{"formula": "Mo2VTi2", "sg": "R-3m", "case": "hafnium substitutional on titanium, 1 in 14", "xc": "DFT-r2SCAN", "lattice constant a [Å]": 4.440, "lattice constant c [Å]": 13.65, "mean distance from the doped site to its 14 nearest neighbours [Å]": 2.943, "change in volume per atom [%]": 0.929}
{"formula": "Ga4Al2FeY2", "sg": "I4/mmm", "xc": "DFT (LDA)", "remark": "doubtful: it includes the strain energy of another functional's geometry", "energy of mixing from Y2FeGa6 and Y2FeAl6 in the Fm-3m structure [meV/atom]": 3.922}
{"formula": "ZnPtSr2(100)", "sg": "P2_1/m", "case": "5.8 Å film", "xc": "DFT-HSE06", "calculated band gap [eV]": 0.00}
{"formula": "SnCuYS3", "sg": "Ama2", "case": "cobalt substitutional on copper, 1 in 6", "xc": "DFT-PBEsol", "net spin moment of the cell [μB]": 2, "largest spin moment on one atom [μB]": 1.556}
{"formula": "Hf2Ti3N4", "sg": "P-3m1", "case": "P substituting for N (site 2 of 2), 1 in 16", "xc": "r²SCAN+D3(BJ)", "substitution energy [eV]": 3.64}
{"formula": "BeZn3Te4", "sg": "P3m1", "case": "Cl substituting for Te (site 3 of 4), 1 in 16", "xc": "r²SCANh", "calculated widest gap near the Fermi level [eV]": 1.373, "calculated gap between filled and empty levels [eV]": 0.000}
{"formula": "Ca2Cu2Sn", "sg": "C2/c", "case": "(010) surface, 5.6 Å film", "xc": "DFT (LDA)", "density of states within about 0.4 eV of the Fermi level [states/eV per atom]": 0.588}
{"formula": "Ca2AsH", "sg": "Cmcm", "case": "neutral Ca vacancy (8-fold site), 32-atom cell, from the pure elements", "xc": "GAM", "remark": "doubtful: it includes the strain energy of another functional's geometry", "formation energy [eV]": 2.74}
{"formula": "Sn2GaY2", "sg": "C2/m", "xc": "DFT-PBEsol", "density of states within about 0.4 eV of the Fermi level [states/eV per atom]": 0.517, "shear modulus (Hill average) [GPa]": 33.75, "Young's modulus (Hill average) [GPa]": 87.15, "Poisson's ratio (Hill average)": 0.291, "longitudinal speed of sound in a polycrystal [km/s]": 4.190, "transverse speed of sound in a polycrystal [km/s]": 2.275}
{"formula": "Mo5Nb2Ti2", "sg": "Immm", "xc": "PET-MAD-S 1.6 (machine-learned potential)", "formation energy [eV/atom]": -0.10}
{"formula": "Ga3N2P", "sg": "P31m", "xc": "PET-OMat-S (machine-learned potential)", "volume [Å³/atom]": 14.5}
{"formula": "HgCu2O4", "sg": "I4_1/a", "case": "gallium substitutional on mercury, 1 in 4", "xc": "DFT-r2SCAN", "lattice constant a [Å]": 5.586, "lattice constant c [Å]": 9.532, "mean distance from the doped site to its 8 nearest neighbours [Å]": 2.241, "change in volume per atom [%]": -4.174}
{"formula": "wurtzite GaAs", "case": "indium substitutional on gallium, 1 in 18", "xc": "DFT-HSE06", "remark": "doubtful: it includes the strain energy of another functional's geometry", "substitution energy [eV]": 0.35}
{"formula": "SnSi6CGe6", "sg": "Cm", "case": "As substituting for Ge (site 6 of 6), 1 in 18", "xc": "DFT-r2SCAN", "lattice constant a [Å]": 16.62, "lattice constant b [Å]": 3.881, "lattice constant c [Å]": 9.444, "mean distance from the doped site to its 4 nearest neighbours [Å]": 2.506, "change in volume per atom [%]": -0.040}
{"formula": "Al5In(110)", "sg": "P4/mmm", "case": "10.4 Å film", "xc": "DFT-HSE06", "work function [eV]": 4.19}
{"formula": "MnCrSe4", "case": "neutral manganese-site vacancy in a sheet, 36-atom cell", "xc": "DFT-HSE06", "remark": "doubtful: this k-mesh is coarse for a metal", "work function [eV]": 5.96}
{"formula": "In3PAs2(10-10)", "sg": "P-3m1", "case": "3.4 Å film", "xc": "DFT-r2SCAN", "remark": "doubtful", "density of states within about 0.2 eV of the Fermi level [states/eV per atom]": 0.448}
{"formula": "D024 Pd3Ti", "case": "tungsten substitutional on palladium (site 2 of 2), 1 in 36", "xc": "r²SCAN+D3(BJ)", "remark": "doubtful: the average over energy may be far from the value at the Fermi level itself, and can even change the other way", "density of states within about 0.4 eV of the Fermi level [states/eV per atom]": 0.404}
{"formula": "Ti2PtSiGe", "sg": "Pmc21", "xc": "DFT-PBEsol", "density of states within about 0.4 eV of the Fermi level [states/eV per atom]": 0.643, "shear modulus (Hill average) [GPa]": 92.61, "Young's modulus (Hill average) [GPa]": 235.5, "highest zone-centre vibration of the computed cell [cm⁻¹]": 422.9, "energy of mixing from Ti2PtSi2 and Ti2PtGe2 in the P4/mbm structure [meV/atom]": -0.331, "Poisson's ratio (Hill average)": 0.272}
{"formula": "β-cristobalite SiO2", "sg": "I-42d", "case": "neutral O vacancy, 24-atom cell, O-rich", "xc": "DFT-r2SCAN", "formation energy [eV]": 5.52}
{"formula": "rhombohedral Sb2Te3", "case": "lithium substitutional on antimony, 1 in 14", "xc": "rVV10", "calculated widest gap near the Fermi level [eV]": 0.243, "calculated gap between filled and empty levels [eV]": 0.000, "measured": "undoped Sb2Te3 (R-3m): band gap = 0.3 eV (300 K)"}
{"formula": "LiMgN", "sg": "F-43m", "case": "(110) surface, 3.5 Å film", "xc": "r²SCAN+rVV10", "calculated smallest direct gap [eV]": 1.447, "measured": "bulk LiMgN (alloy, Fm-3m): band gap = 3.3 eV"}
{"formula": "Sn2Rh3CoSc2", "sg": "Fmmm", "xc": "DFT-r2SCAN", "density of states within about 0.4 eV of the Fermi level [states/eV per atom]": 0.595, "shear modulus (Hill average) [GPa]": 62.44, "Young's modulus (Hill average) [GPa]": 166.1, "energy of mixing from ScCo2Sn and ScRh2Sn in the P4/mmm structure [meV/atom]": 36.69, "Poisson's ratio (Hill average)": 0.330, "longitudinal speed of sound in a polycrystal [km/s]": 5.238}
{"formula": "ordered ZnS0.75Te0.25", "sg": "R3m", "case": "bismuth substitutional on tellurium (site 2 of 2), 1 in 6", "xc": "DFT (LDA)", "remark": "doubtful: it includes the strain energy of another functional's geometry", "substitution energy [eV]": 1.54}